First-principles data

Calculations on CSe2 [Pa-3] with rVV10 yield a theoretical smallest direct gap of 2.240 eV.

Calculations on beta-BeO (-2% uniaxial strain along [110]) with WC yield a theoretical smallest direct gap of 7.359 eV. In experiments on unstrained BeO (P63mc), the band gap is 10.59 eV (ground-state structure, not zinc-blende; at Γ).

Calculations on KZn2BO3Cl2 [No. 155] (+1.5% biaxial strain in the (0001) plane, other dimensions held) with optB88-vdW yield a theoretical smallest direct gap of 4.099 eV.

With MN15-L, we obtain for SrAl2Te4 [No. 125] (-1% biaxial strain in the (110) plane) a theoretical smallest direct gap of 1.942 eV.

With HSE, we obtain for Zn3Al2S5Se [No. 146] (-1.5% biaxial strain in the (0001) plane, other dimensions held) a theoretical smallest direct gap of 3.626 eV.

With HISS, we obtain for Li4OBrI [No. 107] a theoretical smallest direct gap of 6.106 eV.

Calculations on GeBi4Te7 [No. 164] (-3% biaxial strain in the (0001) plane, other dimensions held) with HSE yield a theoretical smallest direct gap of 0.940 eV. Measurements on unstrained GeBi4Te7 (P-3m1) find a band gap of 0.21 eV (electrical resistivity).

With HSE, we obtain for MgCd5Te6 [No. 21] (+4.5% shear strain between [010] and [001]) a theoretical smallest direct gap of 1.645 eV, an energy relative to the unstrained cell of 4.460 meV/atom and a shear stress of 0.904 GPa.

With rVV10, we obtain for Ti2HgCl4 [No. 12] (at 2 GPa) a theoretical smallest direct gap of 0.261 eV.

Calculations on KInH2F4 [No. 97] with vdW-DF2 yield a theoretical smallest direct gap of 4.243 eV.

With HSE, we obtain for rock-salt SrO [No. 225] (+2.25% uniaxial strain along [001], other dimensions held) a theoretical smallest direct gap of 4.832 eV. Experiment gives unstrained SrO (NaCl type, Fm-3m) a smallest direct gap of 5.79 eV (single crystal, 2 K, direct gap at X point).

With HSE06+D3(BJ), we obtain for Hf2GeS4Se2 [Cm] (-0.5% uniaxial strain along [010]) a theoretical smallest direct gap of 1.203 eV, an energy relative to the unstrained cell of 0.233 meV/atom and a uniaxial stress, positive in tension of -0.696 GPa.

Calculations on Al2S3 [No. 60] (on the lattice of Ga2S3) with evGW0@r²SCAN yield a theoretical smallest direct gap of 4.026 eV. Measurements on unstrained Al2S3 (α, P61) find a band gap of 4.1 eV (300 K).

With GGA-PBEsol, we obtain for Mg4InGaSb2N8 [No. 6] a theoretical smallest direct gap of 1.193 eV.

Calculations on NaGeSb [No. 186] with HISS yield a theoretical smallest direct gap of 1.277 eV.

With HSE, we obtain for ScNaSSe [No. 160] (on the lattice of ScAgSSe) a theoretical smallest direct gap of 3.383 eV.

Calculations on Ba4Cd2Sb3P [Cm] with DFT-LDA yield a theoretical smallest direct gap of 0.553 eV.

With HSE, we obtain for LiPbTeF [No. 129] (at 6 GPa) a theoretical smallest direct gap of 1.579 eV.

With optB88-vdW, we obtain for Y4GaN5 [Immm] a theoretical smallest direct gap of 0.968 eV.

Calculations on Mg2Zn3O5 [No. 8] (on the lattice of Cd2Zn3O5) with r²SCAN0 yield a theoretical smallest direct gap of 3.960 eV. As measured, Zn0.6Mg0.4O (alloy, wurtzite, P63mc) has an optical gap of 4.35 eV (film, 298 K, approximate, excitonic absorption edge, barrier layers, optical transmittance).

With HSE, we obtain for Y2Se3 [R-3c] (on the lattice of Sc2Se3) a theoretical smallest direct gap of 2.842 eV.

Calculations on Mg3Zn4S5Se2 [R3m] with optB86b-vdW yield a theoretical smallest direct gap of 1.795 eV.

With HSE, we obtain for BaCaGa4O8 [Imm2] (at 15 GPa) a theoretical smallest direct gap of 5.244 eV.

Calculations on elpasolite Cs2AgBiBr6 with HSE yield a theoretical smallest direct gap of 3.264 eV. In the lab, Cs2AgBiBr6 (Fm-3m) shows a smallest direct gap of 2.5 eV (film, optical absorption).